Calculations on ReB2-type RuB2 with r2SCAN+SOC yield a volume of 8.9 Å³/atom. In experiments on RuB2 (Pmmn), the volume is 8.97 Å³/atom (diffraction). With DFT (PBEsol), we obtain for hexagonal Mg2W3O8 (#186) (remark: doubtful: the cells may differ in a second way, such as a distortion that only some of them made, so their differences needn't come from the stated change) a volume of 11.5 Å³/atom. Calculations on Al3PAsSb (Cm) with optPBE-vdW yield a volume of 24.8 Å³/atom. Calculations on tetragonal BaIrRhP2 (#119) with DFT (PBEsol) yield a volume of 19.3 Å³/atom. Calculations on Zr3Pd4Bi3As (I222) with DFT (PBEsol) yield a volume of 22.8 Å³/atom. Calculations on cubic SiBr4 (#217) with PBEsol+D3(BJ) yield a volume of 35.5 Å³/atom. In experiments on SiBr4 (P21/c), the volume is 33.91 Å³/atom (147 K, diffraction). Calculations on rhombohedral LiSrP (#166) with DFT (PBEsol) yield a volume of 26.2 Å³/atom. Calculations on monoclinic Sr2TaNbO7 (#8) with r2SCAN meta-GGA yield a volume of 17.8 Å³/atom. With PET-OMat-S+D3(BJ) (machine-learned potential), we obtain for stibnite Sb2S3 a volume of 23.4 Å³/atom. In the lab, Sb2S3 (Pnma) shows a volume of 24.37 Å³/atom (diffraction). Calculations on cubic PbSi7C8 (#216) with vdW-DF2 yield a volume of 11.8 Å³/atom. With HSE06 hybrid DFT, we obtain for rhombohedral Nb3V3Ir2 (#155) a volume of 15.1 Å³/atom. With DFT-LDA, we obtain for Na3As-type Li3P (at 3 GPa) a volume of 12.9 Å³/atom. Experimentally, Li3P (P63/mmc) at ambient pressure has a volume of 14.63 Å³/atom (167 K, diffraction). Calculations on beta-MgAgSb (P4/nmm) (+2.25% biaxial strain in the (100) plane) with CHGNet 0.3.0 (machine-learned potential) yield a volume of 23.2 Å³/atom. As measured, unstrained MgAgSb (I-4c2) has a volume of 22.27 Å³/atom (diffraction). With DFT (PBEsol), we obtain for chalcopyrite NaPN2 a volume of 10.9 Å³/atom. As measured, NaPN2 (I-42d) has a volume of 10.78 Å³/atom (diffraction). With r2SCAN+SOC, we obtain for LaRh2ZnIn2 (Cccm) a volume of 20.3 Å³/atom. With DFT (PBEsol), we obtain for CsRbZn2Sb2 (P-3m1) a volume of 34.0 Å³/atom. Calculations on tetragonal V5Cr (#123) with HSE06 hybrid DFT yield a volume of 12.7 Å³/atom. Calculations on rhombohedral Ba2LaRuO6 (#148) (+1% uniaxial strain along [0001]) with r2SCAN meta-GGA (remark: not the ground state) yield a volume of 15.7 Å³/atom. Experiment gives unstrained Ba2LaRuO6 (P-1) a volume of 15.59 Å³/atom (diffraction). With r2SCAN meta-GGA, we obtain for trigonal Sc3GaAl2N6 (#156) a volume of 12.5 Å³/atom. With r2SCAN meta-GGA, we obtain for tetragonal MgPd2Ga (#123) (remark: doubtful: it relaxed to a cell whose proportions differ from the given one's by over 8%) a volume of 14.9 Å³/atom. Calculations on orthorhombic LaIrNi (#74) with r2SCAN+rVV10 yield a volume of 17.4 Å³/atom. With optB88-vdW, we obtain for trigonal MoSiGe (#153) a volume of 14.7 Å³/atom. With PET-OMat-S (machine-learned potential), we obtain for BaSr2CdTe4 (Cmmm) a volume of 37.2 Å³/atom. With MACE-MPA-0 (machine-learned potential), we obtain for orthorhombic Hf2N2S (#71) a volume of 16.8 Å³/atom.